GLLB-SC predicts that a nanosheet of β-H2CdO2 (N = 3 layers) has a calculated bandgap energy of 4.2 eV. When H2CdO2 (P-3m1) is measured, the band gap is 4.45 eV (nanostructure, 40 nm, optical absorption).
DFT (LDA) predicts that Mo3ReS8 (Pmm2) has an average DOS within approximately ±0.4 eV of the Fermi level of 0.240 states/eV per atom.
DFT-PBE predicts that alpha′-Ag3In (Pm-3m) has a length of lattice vector a of 4.233 Å. In the lab, Ag3In (Pm-3m) shows a = 4.144 Å (diffraction).
PBE+D3(BJ) predicts that a P_Se center in 1T-PtSe2 (P-3m1) (1 out of 18) (remark: doubtful) has an average DOS within approximately ±0.4 eV of the Fermi level of 0.252 states/eV per atom.
DFT-r2SCAN gives an In_Ge center in Ge (P-3m1) (1-in-36 doping, with -2% equibiaxial strain parallel to (0001)) a calculated energy gap between occupied and unoccupied states of 0.000 eV.
MACE-MPA-0 (machine-learned potential) predicts that MgZnGeO4 (C2/m) has a ΔEf of -2.0 eV per atom.
WC gives a neutral Va_Se center (next to 3 Bi and 3 Sb) in a sheet of BiSbSe3 (vs. pure elements, 35 atoms/cell) (remark: doubtful: it includes the strain energy of another functional's geometry) an energy of formation of 2.0 eV.
PET-MAD-S 1.6+D3(BJ) (machine-learned potential) gives a nanosheet of GaInS2 (R3m) (1L nanosheet) a ΔEf of -0.7 eV per atom.
DFT-PBEsol gives a neutral Va_S center (next to 2 Nb and 1 W) in a sheet of WNbS4 (vs. pure elements, 36 atoms/cell) an energy of formation of 2.9 eV.
HSE06@PBE gives AlGaN2 (Pmc21) a calculated widest gap in the density of states around EF of 4.133 eV and a calculated energy gap between occupied and unoccupied states of 4.133 eV.
DFT-r2SCAN gives the (010) surface of SnS (Pnma) (4.0 Å film) an ionization potential of 5.3 eV. In experiments on SnS (Pnma), the ionisation energy is 4.71 eV (single crystal, 300 K, XPS).
r2SCAN+rVV10 predicts that a neutral Va_Cr center in rhombohedral CrCl3 (supercell size: 32 atoms) has a net spin magnetic moment per cell of 18 μ_B and a highest spin moment of any atom of 2.941 μ_B.
DFT-PBE gives the (100) facet of ZnCd2Se3 (I-4m2) (t_film = 8.5 Å) a conduction band minimum below the vacuum level of 4.3 eV.
DFT-PBEsol gives a nanosheet of Bi4Sb2Se9 an average nearest-neighbour interatomic distance of 2.821 Å, a geometric thickness (center to center of the outermost atoms) of 6.931 Å, a length of lattice vector a of 7.058 Å, a b-axis lattice constant of 12.22 Å, a mean nearest-neighbour (NN) distance of antimony for a coordination number of 6 of 2.886 Å and a mean nearest-neighbour (NN) distance of bismuth for a coordination number of 6 of 2.945 Å.
PET-OMat-S (machine-learned potential) gives a Lu_Y center in Al2YLaO6 (R32) (1 out of 4) a substitution energy E_sub of 0.1 eV.
PBEsol+U gives Cu4LiNa3O4 (Imm2) an effective mass of electrons of 0.66 m_0.
DFT-PBE predicts that a neutral Va_In center in InSc2N3 (C2/m) (supercell size: 24 atoms) (remark: doubtful: the moment doesn't fit the electron count, so bands are partly filled on this k-mesh) has a net spin magnetic moment per cell of 0.830 μ_B and a highest spin moment of any atom of 0.159 μ_B.
DFT-r2SCAN gives a neutral W_Nb center in W3Nb2 (I4/mmm) (supercell size: 25 atoms) an average DOS within approximately ±0.4 eV of the Fermi level of 0.492 states/eV per atom.
DFT-PBEsol predicts that a neutral Va_Si center in Ge4Si (Imma) (Si-rich environment, 30 atoms per supercell) has an energy of formation of 2.9 eV.
DFT (LDA) gives Sn4Sb2BrCl (P2/m) a volume per atom of 29 Å3/atom.
AM05 gives a neutral H interstitial in rutile MnF2 (P42/mnm) (24-atom cell) (remark: doubtful) a highest spin moment of any atom of 4.067 μ_B.
DFT-PBE predicts that a Sn_In center in Al2GaInP4 (P-42m) (1 out of 4) has a substitution energy E_sub of 1.3 eV.
DFT-HSE06 gives the (0001) facet of rhombohedral In2O3 (t_film = 4.8 Å) a calculated minimum vertical band gap of 2.644 eV. When bulk In2O3 (Ia-3) is measured, the band gap is 2.7 eV.
DFT-PBEsol predicts that the (11-20) surface of MgGeN2 (P3m1) (6.4 Å film) has an average nearest-neighbour interatomic distance of 1.859 Å, a height difference between the highest and lowest nuclei in the film of 5.262 Å and a minimum atomic pair distance r_min of 1.748 Å.